Simulation summary

Task: estimate the PBE+U linear response result for LiMnFe2O4 [P-1] (transition: Curie).
Answer: Curie-Weiss temperature by linear response -282 K, magnon bandwidth by linear response 39 meV and spin-wave stiffness by linear response 166 meV Å²

Q: What does r2SCAN linear response give for H1 Rb1 S2 V2 [#123] (transition: Néel)?
A: The Curie-Weiss temperature by linear response is -1362 K, the magnon bandwidth by linear response is 424 meV and the magnon speed by linear response is 117.2 km/s.

Q: What does r2SCAN linear response give for Co1 K1 Na1 O3 [#4] (transition: Néel)?
A: The Curie-Weiss temperature by linear response is -1025 K, the magnon bandwidth by linear response is 128 meV and the magnon speed by linear response is 52.4 km/s.

Q: What does PBE+U linear response give for Ba2CrOsO6 [Fm-3m] (transition: Curie)?
A: The Curie-Weiss temperature by linear response is -855 K and the magnon bandwidth by linear response is 143 meV.

Task: estimate the r2SCAN linear response result for Ni1 O6 Sr2 Te1 [#87] (transition: Néel).
Answer: Curie-Weiss temperature by linear response -161 K, magnon bandwidth by linear response 36 meV and magnon speed by linear response 21.8 km/s
Experimentally, Ni1 O6 Sr2 Te1 (phase not stated) has a Curie-Weiss temperature of -210 K (nanostructure, nanocrystalline sample, magnetic susceptibility).

Task: estimate the r2SCAN linear response result for Mn1 N2 Si1 [#33] (transition: Néel).
Answer: Curie-Weiss temperature by linear response -1094 K, magnon bandwidth by linear response 99 meV and magnon speed by linear response 32.6 km/s

Task: estimate the r2SCAN linear response result for Ba1 Fe2 O4 [#40] (transition: Néel).
Answer: Curie-Weiss temperature by linear response -1474 K, magnon bandwidth by linear response 182 meV and magnon speed by linear response 54.8 km/s

Task: estimate the r2SCAN linear response result for Co1 Cs1 Fe1 O4 [#82] (transition: Curie).
Answer: Curie-Weiss temperature by linear response -2228 K and magnon bandwidth by linear response 306 meV

Q: What does PBE linear response give for Mn3Se4 [C2/m] (transition: Curie)?
A: The Curie-Weiss temperature by linear response is 321 K.

Q: What does PBE+U linear response give for Ba2BiCoO6 [P42/mnm] (transition: Néel)?
A: The Curie-Weiss temperature by linear response is -502 K.

Q: What does PBE+U linear response give for Cr1 H2 Li3 O2 [#139] (transition: Néel)?
A: The Curie-Weiss temperature by linear response is -505 K, the magnon bandwidth by linear response is 86 meV and the magnon speed by linear response is 36.7 km/s.

Task: estimate the r2SCAN linear response result for Li2ReO3 [C2/m].
Answer: Curie-Weiss temperature by linear response -985 K

Task: estimate the r2SCAN linear response result for Fe1 Ga1 Mn1 O4 [#74] (transition: Curie).
Answer: Curie-Weiss temperature by linear response -812 K and magnon bandwidth by linear response 78 meV

Task: estimate the r2SCAN linear response result for rhombohedral BiFeO3 [R3c] (transition: Néel).
Answer: Curie-Weiss temperature by linear response -897 K, magnon bandwidth by linear response 105 meV and magnon speed by linear response 37.1 km/s
When it is measured, the highest magnon energy is 72.5 meV (at 5 K, by inelastic neutron scattering, on co-aligned single crystals).

Task: estimate the r2SCAN linear response result for As1 Li1 Mn1 [#129] (transition: Néel).
Answer: Curie-Weiss temperature by linear response -2201 K

Q: What does r2SCAN linear response give for Mn2 Se3 [#164] (transition: Curie)?
A: The Curie-Weiss temperature by linear response is 883 K, the magnon bandwidth by linear response is 159 meV and the spin-wave stiffness by linear response is 354 meV Å².